First-principles data

We ran PET-MAD-S 1.6 (machine-learned potential) on the Ti-Mo compound Ti<sub>3</sub>Mo (Cmcm) (remark: doubtful: it relaxed to a cell whose proportions differ from the given one's by over 8%) and found that its atomic volume is 16.6 Å³ per atom. When In2O3 (C2/m) (-1.5% biaxial strain in the (001) plane) is calculated with MACE-MPA-0 (machine-learned potential), the atomic volume is 12.5 Å³ per atom. Measurements on unstrained In2O3 (R-3c) find a volume of 12.61 Å³/atom (diffraction). We ran PET-MAD-S 1.6 (machine-learned potential) on BeCu<sub>2</sub>SnTe<sub>4</sub> (beryllium copper tin telluride) (I-4) and found that its C44 is 31.63 GPa, its ν<sub>H</sub> is 0.302, its longitudinal wave velocity of the polycrystalline aggregate is 3.692 km s⁻¹, its transverse sound velocity v<sub>t</sub> of the polycrystalline aggregate is 1.968 km s⁻¹ and its Debye temperature derived from elastic moduli is 217.8 K. We ran BLYP on the Pt-Cu compound Pt<sub>3</sub>Cu<sub>5</sub> (P4mm) (remark: doubtful: it includes the strain energy of another functional's geometry) and found that its ΔE<sub>f</sub> is -0.03 eV atom⁻¹. When Bi1 In4 P2 Sb1 (Pmm2) (-1.5% strain applied along the [100] axis) is calculated with r2SCAN, the a-axis lattice constant is 4.358 angstrom, the lattice parameter b is 8.873 angstrom, the cell parameter along the c axis is 6.355 angstrom, the ρ is 5.757 g/cm^3, the mean NN distance is 2.662 angstrom and the shortest Bi–neighbor distance in the first coordination shell is 2.850 angstrom. When Hf<sub>3</sub>TiCr<sub>2</sub>Si<sub>4</sub> (hafnium titanium chromium silicide) (Amm2) (+1% strain applied along the [100] axis) is calculated with r2SCAN, the longest Ti–neighbour distance in the first coordination sphere is 2.679 angstrom and the mean transverse strain ε<sub>trans</sub> is -0.279 %. When Pb<sub>3</sub>ZrTi<sub>2</sub>O<sub>9</sub> (lead zirconium titanium oxide) (P4/mmm) (P = 1.5 GPa) is calculated with SevenNet-l3i5 (machine-learned potential), the atomic volume is 13.3 Å³ per atom. We ran PBEsol on Mn2CoIn (F-43m) (+3.6% biaxial strain in the (001) plane) (remark: doubtful) and found that its magnetic moment is 0.39 μ_B/atom. As measured, unstrained Mn2CoIn (F-43m) has a saturation moment per atom of 0.475 μB (polycrystal, 5 K, SQUID). When In3B2As5 (Imm2) (+1.5% biaxial strain in the (100) plane) is calculated with PBEsol, the atomic volume is 21.8 Å³ per atom. We ran r2SCAN on YScSe (yttrium scandium selenide) (P4/nmm) (in the YScTe lattice) and found that its incompressibility is 37 GPa. When Ag<sub>3</sub>Sn<sub>2</sub>Sb (silver tin antimonide) (P4/mmm) is calculated with vdW-DF2, the ΔE<sub>f</sub> is 0.18 eV atom⁻¹. When the Mg-La-Y-Ag compound Mg<sub>3</sub>LaY<sub>2</sub>Ag<sub>3</sub> (Amm2) is calculated with HSE06, the calculated band gap E<sub>g</sub> is 0.00 eV. We ran r2SCAN on Cd4HgSe2Te3 (R3m) (+3.6% uniaxial strain along [11-20]) and found that its calculated E<sub>g</sub>^dir is 0.244 eV. We ran MGGAC on Sr2FeIr4Ge3 (P-4m2) (-1.5% uniaxial strain along [110]) and found that its DOS within ~0.2 eV of E<sub>F</sub> is 0.479 states/eV per atom, its spin polarization near the Fermi level is -29.09 % and its maximum site-projected spin moment is 3.260 Bohr magnetons. When magnesium metagermanate (MgGeO<sub>3</sub>) (P2<sub>1</sub>/m) is calculated with LDA, the calculated band gap E<sub>g</sub> is 3.26 eV. In the lab, MgGeO3 (Pbca) shows an optical gap of 5.68 eV (polycrystal, 295 K, diffuse reflectance). When CoNi3Se4 (P-43m) is calculated with BLYP (remark: doubtful: it includes the strain energy of another functional's geometry), the ΔE<sub>f</sub> is -0.08 eV atom⁻¹.